tetragonal YNaTe4O10 in P4_2/nbc, tetragonal | RPBE | lattice parameter along the a axis 9.307 Å | cell length c 13.825 Å; vs experimental value: a = 8.934, c = 13.485 Å (298 K, diffraction)
cubic VRu2Ge in Fm-3m, cubic | LAK | lattice parameter along the a axis 6.052 Å
D022 vanadium trialuminide in I4/mmm, tetragonal | LAK | lattice parameter along the a axis 3.759 Å | cell length c 8.269 Å; vs experimental value: a = 3.777, c = 8.324 Å (powder X-ray diffraction)
cubic ZrTe3O8 in Ia-3, cubic | HSE | lattice parameter along the a axis 11.469 Å; vs experimental value: a = 11.308 Å (293 K, diffraction)
tetragonal spinel lithium zinc niobate in P4_322, tetragonal | HSE | lattice parameter along the a axis 6.078 Å | cell length c 8.384 Å; vs experimental value: a = 6.082 Å (tetragonally distorted spinel)
ErBiW2O9 in Pnma | optB88-vdW | lattice parameter along the a axis 32.101 Å | lattice parameter b 5.669 Å | cell length c 3.940 Å; vs experimental value: a = 32.112, b = 5.64, c = 3.958 Å (293 K, diffraction, on the paper's own axes)
3R-copper(I) aluminate | DFT-LDA | lattice parameter along the a axis 2.818 Å | cell length c 16.722 Å; vs experimental value: a = 2.86, c = 16.95 Å (delafossite)
cubic Sc2CdS4 in Fd-3m, cubic | revTPSS | lattice parameter along the a axis 10.783 Å; vs experimental value: a = 10.733 Å (spinel)
FeCr2O4 in Fd-3m | RPBE | lattice parameter along the a axis 8.477 Å; vs experimental value: a = 8.361 Å (spinel)
trigonal manganese dibromide in P-3m1, trigonal | BEEF-vdW | lattice parameter along the a axis 3.933 Å | cell length c 6.617 Å; vs experimental value: a = 3.868 Å (CdI2 type)
cubic thallous iodide | BLYP | lattice parameter along the a axis 4.454 Å; vs experimental value: a = 4.18 Å (CsCl type)
tetragonal yttrium chromate(V) in I4_1/amd, tetragonal | r2SCAN0 | lattice parameter along the a axis 7.073 Å | cell length c 6.205 Å; vs experimental value: a = 7.089, c = 6.281 Å (zircon, 300 K, powder XRD)
pyrite-type OsS2 in Pa-3 | r2SCAN+D3 | lattice parameter along the a axis 5.617 Å; vs experimental value: a = 5.62 Å (pyrite type)
hexagonal Ru2Gd in P6_3/mmc, hexagonal | PBE0 | lattice parameter along the a axis 5.253 Å | cell length c 9.039 Å; vs experimental value: a = 5.271, c = 8.904 Å (MgZn2 type)
α-MgH2 in P42/mnm | r2SCAN+D4 | lattice parameter along the a axis 4.464 Å | cell length c 2.990 Å; vs experimental value: a = 4.517, c = 3.021 Å (rutile, 298 K)
L12 CrPt3 in Pm-3m | r²SCAN | lattice parameter along the a axis 3.915 Å; vs experimental value: a = 3.873 Å (diffraction)
Ni2ZrAl in Fm-3m | optB88-vdW | lattice parameter along the a axis 6.119 Å; vs experimental value: a = 6.12 Å
FeB-type PtY in Pnma, orthorhombic | r²SCAN | lattice parameter along the a axis 7.079 Å | lattice parameter b 4.489 Å | cell length c 5.555 Å
half-Heusler titanium cobalt antimonide in F-43m, cubic | PBE+U | lattice parameter along the a axis 5.883 Å; vs experimental value: a = 5.872 Å (MgAgAs type (half-Heusler))
B2 IrZr | GGA-PBE | lattice parameter along the a axis 3.305 Å; vs experimental value: a = 3.318 Å (diffraction)
orthorhombic SnGa2GeS6 in Fdd2, orthorhombic | HSE06+D3 (remark: D3 may have made this false; it relaxed far from the starting structure) | lattice parameter along the a axis 7.158 Å | lattice parameter b 45.031 Å | cell length c 11.456 Å; vs experimental value: a = 7.229, b = 45.366, c = 11.607 Å (298 K, diffraction, on the paper's own axes)
half-Heusler LuPtBi in F-43m | BEEF-vdW | lattice parameter along the a axis 6.728 Å; vs experimental value: a = 6.578 Å (single crystal, X-ray diffraction)
hexagonal caesium manganese bromide in P6_3/mmc, hexagonal | rev-vdW-DF2 | lattice parameter along the a axis 7.570 Å | cell length c 6.366 Å; vs experimental value: a = 7.618, c = 6.519 Å (powder X-ray diffraction)
A15 V3Ir in Pm-3n | r2SCANh | lattice parameter along the a axis 4.740 Å; vs experimental value: a = 4.79 Å (A15)
hexagonal Ni13Nd3B2 in P6/mmm, hexagonal | LAK | lattice parameter along the a axis 5.135 Å | cell length c 10.938 Å; vs experimental value: a = 5.026, c = 10.959 Å (298 K)
tetragonal LaC2 in I4/mmm | GGA-PBE | lattice parameter along the a axis 3.950 Å | cell length c 6.575 Å; vs experimental value: a = 3.95, c = 6.585 Å (body-centred tetragonal)
rhombohedral YbNaS2 in R-3m, rhombohedral | DFT-LDA | lattice parameter along the a axis 3.833 Å | cell length c 19.345 Å; vs experimental value: a = 3.902, c = 19.91 Å (α-NaFeO2 type, X-ray diffraction)
chalcopyrite cadmium silicon diarsenide | revTPSS | lattice parameter along the a axis 5.920 Å | cell length c 10.875 Å; vs experimental value: a = 5.885, c = 10.881 Å (chalcopyrite, 298 K)
AuCu3-type Pd3Lu | optB86b-vdW | lattice parameter along the a axis 4.048 Å; vs experimental value: a = 4.036 Å (diffraction)
half-Heusler BiPdGd | revPBE+D3 | lattice parameter along the a axis 6.642 Å; vs experimental value: a = 6.691 Å (300 K, powder X-ray diffraction)
wurtzite cuprous hydride | RPBE | lattice parameter along the a axis 2.893 Å | cell length c 4.631 Å; vs experimental value: a = 2.89, c = 4.61 Å (wurtzite, X-ray and neutron diffraction)
cubic cuprous nitride | r²SCAN | lattice parameter along the a axis 3.785 Å; vs experimental value: a = 3.807 Å (ReO3 type)